Simulation summary

Task: estimate the WC result for tetragonal strontium hafnium oxide.
Answer: theoretical band gap 4.09 eV
In the lab, SrHfO3 (cubic perovskite, Pm-3m) shows a band gap of 6.1 eV.

Q: What does mBJ give for stannite copper zinc tin selenide ((001) in-plane biaxial strain of +4.5%, no out-of-plane cell relaxation)?
A: The theoretical band gap is 0.00 eV.
Experimentally, unstrained Cu2ZnSnSe4 (kesterite, I-4) has a band gap of 1.05 eV (300 K, direct).

Task: estimate the WC result for silicon(IV) oxide (I4/mmm) (uniaxial [100] strain of -3%, laterally clamped).
Answer: theoretical band gap 6.79 eV
As measured, unstrained SiO2 (quartz, P3121) has a band gap of 9.0 eV (approximate).

Task: estimate the HSE06@PBE result for ZrGeO4 (Pmn21) (-1.5% biaxial strain in the (100) plane).
Answer: theoretical band gap 4.01 eV

Q: What does HSE06@PBE give for ordered Ga0.5Al0.5As0.5Sb0.5 (P3m1) ((0001) in-plane biaxial strain of -1.6%)?
A: The theoretical band gap is 0.85 eV.

Task: estimate the GGA-PBEsol result for ordered Zr0.5Ti0.5Ge (Pmma) ((001) in-plane biaxial strain of +2%).
Answer: theoretical band gap 0.00 eV

Task: estimate the GGA-PBE result for CuS2 (Pnnm) (+1.5% uniaxial strain along [100]).
Answer: theoretical band gap 0.00 eV
Experiment gives unstrained CuS2 (Pa-3) a band gap of 0 eV (a metal, no gap).

Q: What does GW (G0W0@LDA) give for cubic strontium titanium trioxide?
A: The theoretical band gap is 3.34 eV.
In the lab, it shows a band gap of 3.2 eV (bulk).

Q: What does GFN1-xTB (tight binding) give for SnSi5Ge6 (Cm)?
A: The theoretical band gap is 0.31 eV.

Task: estimate the PBE+D3(BJ) result for ordered GaTe0.375Se0.375S0.25 (Cm) (under uniaxial strain of +1.5% in the [010] direction).
Answer: theoretical band gap 0.54 eV

Q: What does PBE+U give for a nanosheet of MnBiSbTe4 (biaxially strained in plane by +1.2%)?
A: The theoretical band gap is 0.64 eV.

Task: estimate the HSE03 result for ordered Sc0.5Al0.5N (P4/mmm) ((110) in-plane biaxial strain of -0.8%).
Answer: theoretical band gap 1.57 eV